DFT results

MgCo2O4 in P4122 / Boltzmann equation in r2SCAN / Wigner coherence term as a fraction of the total lattice thermal conductivity at 300 K (r2SCAN, Boltzmann transport) 1.54 % / mean phonon Γ/ω at 300 K (r2SCAN BTE) 0.58 %
Rb4Hf4Ge3O16 in P-4 / r2SCANh / volume per atom 21 Å³/atom
Zr4Nb4Ni in I4/mmm / r²SCAN / ρ 7.66 g/cc / formation energy with respect to competing phases 87 meV atom⁻¹ / cohesive energy of the solid 5.92 eV atom⁻¹ / DOS(EF) 1.51 per eV per atom
Mg2SbN in P2/m, #10 / r²SCAN / net spin moment 0.0 μB/atom
HfBi in Pnma / r²SCAN (remark: the magnetic order is undecided) / net spin moment 0.1 μB/atom
Na6Zn5Mo11N22 in P3m1, #156 / r2SCAN+rVV10, from the optical spectrum / plasma frequency of the conduction electrons 2.90 eV
EuCuIn4 in Cmcm, #63 / r²SCAN / net spin moment 0.0 μB/atom
CsIO3 in I4cm, #108 / r²SCAN / bulk modulus 23 GPa
Ni2Pd5 in I4/mmm / r²SCAN / E_form 0.0 eV atom⁻¹
HfTaCP in R3m, #160 / r²SCAN / formation energy with respect to competing phases -10 meV atom⁻¹
Rb4Pt3S5 in R-3, #148 / r²SCAN / calculated band gap 1.9 eV
B2 CoAl in Pm-3m, #221 / r²SCAN / bulk modulus 177 GPa [experiment: bulk modulus 162 GPa]
Pa2O5 in R-3m, #166 / HSE / calculated direct band gap 4.77 eV / ρ 9.60 g/cc [experiment: Pa2O5 (cubic fluorite-related, Fm-3m): density 11.14 g/cm³]
Cu4Zn3Ga in R-3m, #166 / r²SCAN / current spin polarisation (positive for majority spin) 0.00 % / lowest intraband plasma frequency over all polarization directions 8.56 eV / max. eigenvalue of the ωp tensor 9.05 eV / ρλ 8.5 10⁻¹⁶ Ω m² / best-axis resistivity scaling figure of merit ρ0 × λ 8.2 10⁻¹⁶ Ω m² / ρ × λ (worst-case axis) 9.4 10⁻¹⁶ Ω m²
Ca2AuBi in P21/m, #11 / r²SCAN / bulk modulus 44 GPa
K2MgV2O7 in P42/mnm, #136 / r2SCAN+U / E_form -2.6 eV atom⁻¹